First-principles data

trigonal Ti₂C (R3̄m, No. 166) by MACE-MPA-0 (machine-learned potential) -> mean atomic volume 13.2 A^3/atom
BaSrMgReO₆ (F4̄3m, No. 216) by GGA-PBE -> mean atomic volume 13.2 A^3/atom
LiLaCdP2 (Pmmm) by GGA-PBEsol -> mean atomic volume 19.2 A^3/atom
PbSb2O6 (P-31m), +2.4% biaxial strain in the (10-10) plane by r²SCAN+rVV10+SOC -> mean atomic volume 14.9 A^3/atom; vs experiment: unstrained PbSb2O6 (P-31m): volume = 14.54 Å³/atom (diffraction)
HgI (P63mc) by rev-vdW-DF2 -> mean atomic volume 39.2 A^3/atom; vs experiment: HgI (I4/mmm): volume = 34.92 Å³/atom (150 K, diffraction)
Pd₅AuSn₂ (Amm2, No. 38), under 4 GPa pressure by SevenNet-0 (machine-learned potential) -> mean atomic volume 16.5 A^3/atom
CdZnS₂ (P4̄m2, No. 115), +1.5% (001) biaxial strain by MACE-MPA-0 (machine-learned potential) -> mean atomic volume 23.3 A^3/atom
InGaBi₂ (P4̄m2, No. 115) by optB86b-vdW -> mean atomic volume 35.6 A^3/atom
TaNb₂Ru₉ (Cmmm, No. 65), +0.8% (100) biaxial strain by PET-OMat-S (machine-learned potential) -> mean atomic volume 15.0 A^3/atom
rhombohedral MoS₂ by GFN1-xTB (tight binding) (remark: doubtful: it relaxed to a cell whose proportions differ from the given one's by over 8%) -> mean atomic volume 17.8 A^3/atom; vs experiment: volume = 17.68 Å³/atom (diffraction)
Cu2ScGaO4 (P-3m1) by GGA-PBE -> mean atomic volume 12.2 A^3/atom
Co₂NiAg (P3m1, No. 156), uniaxially strained by -0.5% along [0001] by GGA-PBEsol -> mean atomic volume 12.1 A^3/atom
InGa₂As₃ (P3m1, No. 156) by PET-OMat-S (machine-learned potential) -> mean atomic volume 25.8 A^3/atom
ZrBeSi (P6₃/mmc, No. 194) by GGA-PBEsol -> mean atomic volume 14.3 A^3/atom
Ba₂AlTaO₆ (P4/mmm, No. 123), +1% (100) biaxial strain by PET-OMat-S (machine-learned potential) -> mean atomic volume 13.4 A^3/atom
MgZn₂O₃ (Imm2, No. 44) by PET-OMAD-S (machine-learned potential) -> mean atomic volume 11.8 A^3/atom